{"compound": "YAlO2S", "space_group": "P4mm", "method": "HSE06+BSE", "BSE refractive index at 589 nm": 2.183}
{"compound": "HfSeTe", "space_group": "C2/m", "method": "rev-vdW-DF2", "E_f [eV/atom]": -1.19}
{"compound": "rhombohedral AlGa3P3As", "space_group": "No. 160", "method": "DFT-r2SCAN", "remark": "without LO-TO splitting", "maximum zone-center phonon frequency (no LO-TO splitting) [cm^-1]": 446}
{"compound": "AuAlS2", "space_group": "Pccm", "method": "r2SCAN+D4", "volume [Å³ per atom]": 22.3}
{"compound": "triclinic CuAlCOCl4", "space_group": "No. 2", "system": "-1% [100] uniaxial strain", "method": "mBEEF", "remark": "doubtful: the cell may not be fully relaxed", "computed bandgap [eV]": 4.17}
{"compound": "rhombohedral MgGe2Zn4O7", "space_group": "No. 160", "method": "DFT-HSE06", "computed bandgap [eV]": 1.08}
{"compound": "tetragonal Ta2Se", "space_group": "No. 129", "system": "+2.4% [100] uniaxial strain", "method": "DFT (LDA)", "computed bandgap [eV]": 0.00, "expt.": "unstrained Ta2Se (P4/nmm): band gap = 0 eV (a metal, no gap)"}
{"compound": "trigonal SrGeSO6", "space_group": "No. 149", "method": "SevenNet-l3i5 (machine-learned potential)", "E_f [eV/atom]": -1.62}
{"compound": "monoclinic InGa2AlAs4", "space_group": "No. 12", "method": "DFT-PBEsol", "remark": "without LO-TO splitting", "maximum zone-center phonon frequency (no LO-TO splitting) [cm^-1]": 244}
{"compound": "BaSrCd4In2Ga2", "space_group": "Amm2", "method": "DFT-PBEsol", "E_f [eV/atom]": -0.35}
{"compound": "KLi2Sb", "space_group": "Pmmn", "method": "DFT-PBEsol", "frequency of the lowest Γ-point optical mode (negative values denote imaginary frequencies) [cm^-1]": 75.10}
{"compound": "Sc2GeS4", "space_group": "C2/m", "method": "DFT-PBEsol", "frequency of the lowest Γ-point optical mode (negative values denote imaginary frequencies) [cm^-1]": 62.34}